crystal & space group & case & functional & remark & magnetic moment [μB per atom] & lab value \\
\hline
gadolinium scandate & P-3m1, trigonal & 2 + 2 superlattice & B3LYP+D3(BJ)-ATM & - & 1.40 & - \\
fcc cobalt & - & - & DFT-PBEsol & - & 1.68 & saturation moment per atom 1.7 μB (fcc, bulk phase value) \\
CoRh & P4/nmm & 2 + 2 superlattice & DFT-PBE & - & 0.93 & - \\
CoPtAl2 & P21, monoclinic & - & LAK & - & 0.27 & - \\
hexagonal gadolinium oxide & - & - & RPBE+U & - & 2.80 & - \\
FeCo2Ni & P3m1, trigonal & - & DFT-PBEsol & - & 1.54 & - \\
Ta2NbVC4 & P-6m2 & 2 + 2 superlattice & DFT-PBE & - & 0.11 & - \\
CoCu & P4/nmm & 2 + 2 superlattice & LDA (VWN) & - & 0.74 & - \\
VPO3 & - & sheet, two layers, turned 180°, O over O & DFT (LDA) & doubtful: the cells may be in different spin or electronic states, so their differences needn't come from the stated change & 0.00 & - \\
Ni6FePt & Fm-3m, cubic & 1 + 1 superlattice & revPBE & - & 0.89 & - \\
VAsBr & - & sheet, two layers, turned 180°, As over a hollow & PBE+D3(BJ) & - & 0.25 & - \\
Fe2CoNiB4 & Pm, monoclinic & 1 + 1 superlattice & DFT (LDA) & - & 0.16 & - \\
Fe2Co2PdPtNi2 & Pmmm, orthorhombic & 2 + 2 superlattice & DFT-PBE & - & 1.40 & - \\
BaSrTiRuO6 & P4mm, tetragonal & 1 + 1 superlattice & DFT (LDA) & doubtful & 0.00 & - \\
manganese disulfide & - & freestanding sheet, two layers, turned 180°, S over S & DFT-PBEsol & - & 0.94 & - \\
Co3Ni & Imm2 & - & DFT-PBEsol & - & 1.37 & - \\
VTeSe & - & freestanding sheet & vdW-DF & - & 0.31 & - \\
NiPd & P4/mmm & 3 + 3 superlattice & revPBE & - & 0.44 & - \\
CoIr & P-3m1, trigonal & 2 + 2 superlattice & DFT-PBE & - & 0.82 & - \\
HfZrCr2C2N2 & P3m1 & 1 + 1 superlattice & DFT-PBEsol & not the ground state & 0.42 & - \\
MnCoPt3Ni3 & Pmmm & 2 + 2 superlattice & DFT-PBEsol & - & 1.02 & - \\
Mn6AgZnC2 & P4/mmm, tetragonal & - & HSE03 & - & 2.08 & - \\
SrCaFe2O4 & P4/mmm, tetragonal & 1 + 1 superlattice & DFT-r2SCAN & - & 0.87 & - \\
Fe2MnNiB4 & Pm, monoclinic & 1 + 1 superlattice & DFT-PBEsol & - & 0.40 & - \\
FeCoB2 & Pmn21, orthorhombic & - & TPSS & - & 0.29 & - \\
CdNiO2 & P3m1 & - & DFT (LDA) & - & 0.47 & - \\
La2MnCoSiGe & Pm & 2 + 2 superlattice & BLYP & - & 0.16 & - \\
VSSe & - & sheet, two layers, parallel, Se over S & DFT (LDA) & - & 0.00 & - \\
Fe2Co2NiPd & P3m1, trigonal & 2 + 2 superlattice & DFT-PBEsol & - & 1.56 & - \\
Heusler TiCo2Sn & Fm-3m, cubic & - & DFT-PBEsol & - & 0.50 & saturation moment per atom 0.49 μB \\
NiClBr & - & sheet, two layers, turned 180°, Cl over Br & PBE+D3(BJ) & - & 0.67 & - \\
IrNiCu2 & P3m1, trigonal & - & DFT (LDA) & - & 0.00 & - \\